1. Hg2 S1 Se3 Zn2 (space group R3m): BEEF-vdW average volume per atom 26.8 A^3/atom
2. Ir1 Mo1 (space group Pnma): PBEsol average volume per atom 14.6 A^3/atom [observed: Ir1 Mo1 (Pmma): volume 14.64 Å³/atom (diffraction)]
3. Al1 In4 Sb5 (space group R-3m): r2SCAN average volume per atom 27.3 A^3/atom
4. Hg4 Mg3 Se2 Te5 (space group R3m), +1.6% uniaxial strain along [0001]: PBEsol average volume per atom 32.2 A^3/atom
5. Mg3Zr2TaZn3Sn3 (space group P-1), P-1 order with 67% unlike pairs: PBEsol average volume per atom 18.6 A^3/atom
6. N4 Na1 U1 (space group R-3m): PBEsol average volume per atom 12.9 A^3/atom
7. Ba2BiAsO2Te3 (space group Cm): MACE-MPA-0 (machine-learned potential) average volume per atom 30.5 A^3/atom
8. Al8 Co1 Pt2 Ru5 (space group I4/mmm): PBEsol average volume per atom 13.2 A^3/atom